r2SCAN meta-GGA gives Sc5Ag4In intermetallic (space group P4/mmm) ((001) in-plane biaxial strain of +1.5%) a calculated band gap E_g of 0.00 eV.

PBEsol+D3(BJ) predicts that stannic sulfide (space group Fd-3m) has a calculated band gap E_g of 0.85 eV. When SnS2 (2H polytype, hexagonal layered, P-3m1) is measured, the band gap is 2.25 eV (single crystal, 300 K, FTIR optical absorption).

HSE12s predicts that Co5Al6 (space group Immm) (-0.8% uniaxial strain along [100]) has a calculated band gap E_g of 0.00 eV.

LDA (VWN) predicts that CdSnBi2 (space group Fm-3m) (at 1.5 GPa) has a calculated band gap E_g of 0.00 eV.

GGA-PBEsol predicts that yttrium ruthenate (space group Fd-3m) (uniaxially strained by -1% along [001]) has a calculated band gap E_g of 0.00 eV.

HSE06 hybrid DFT predicts that Sr3In2O5Se (space group P4/mmm) has a calculated band gap E_g of 1.97 eV.

HSE12s gives Fe2Co2Cu5Au3 intermetallic (space group Cm) (under biaxial strain of -1.5% in the (001) plane, other dimensions fixed) a calculated band gap E_g of 0.00 eV.

GGA-PBEsol predicts that Ag3SiTe4 (space group I-42m) has a calculated band gap E_g of 0.00 eV.

HSE06 hybrid DFT gives Ag4Au5Zn intermetallic (space group P2/m) (uniaxially strained by -0.5% along [100]) a calculated band gap E_g of 0.00 eV.

B3PW91 predicts that Ga5P3Se3 (space group Pmm2) has a calculated band gap E_g of 1.94 eV.

MS1 predicts that Ni2Ge (space group P-62m) has a calculated band gap E_g of 0.00 eV.

HISS+SOC gives VWB4 (vanadium tungsten boride) (space group Pmmm) (uniaxially strained by +1% along [100]) a calculated band gap E_g of 0.00 eV.

r2SCAN meta-GGA predicts that chromium(III) nitride (space group I4/mmm) (uniaxially strained by -2% along [100]) has a calculated band gap E_g of 0.00 eV.

evGW@r²SCAN gives PbSnS2 (space group Amm2) (+2% biaxial strain in the (001) plane) (remark: doubtful: the k-points may have missed a band edge, or a crossing of bands) a calculated band gap E_g of 1.25 eV. As measured, unstrained PbSnS2 (Pnma) has an optical gap of 1.05 eV.

HSE06 hybrid DFT gives Mg2ZnSe2Te (space group I-4m2) (+1.12% shear, axes [100] and [001]) a calculated band gap E_g of 2.50 eV.

optB88-vdW predicts that WTa3Te8 (tungsten tantalum telluride) (space group P-6m2) (at a pressure of 8 GPa) has a calculated band gap E_g of 0.00 eV.

BLYP gives MgCu2WN4 (space group I-42m) (+3% uniaxial strain along [100]) a calculated band gap E_g of 0.00 eV.

DSH predicts that Mg2GaVO6 (magnesium gallium vanadium oxide) (space group R3) (using the Mg2InVO6 cell parameters) has a calculated band gap E_g of 4.51 eV.

OFR2 gives MoCo3Si4 (space group R3) (+1% biaxial strain in the (0001) plane, other dimensions held) a calculated band gap E_g of 0.00 eV.

HSE06 hybrid DFT predicts that Nb2Sn3SSe9 (space group P3m1) has a calculated band gap E_g of 0.00 eV.

r²SCANh predicts that Cu4Hg2SnGeSe8 (space group Amm2) has a calculated band gap E_g of 0.30 eV.

HSE06 hybrid DFT predicts that Co7Ga3 (space group C2/m) has a calculated band gap E_g of 0.00 eV.

WC predicts that Pd6NiAg intermetallic (space group P4/mmm) has a calculated band gap E_g of 0.00 eV.

PBEsol+DMFT gives Sc4PdPt3 (space group R-3m) a calculated band gap E_g of 0.00 eV.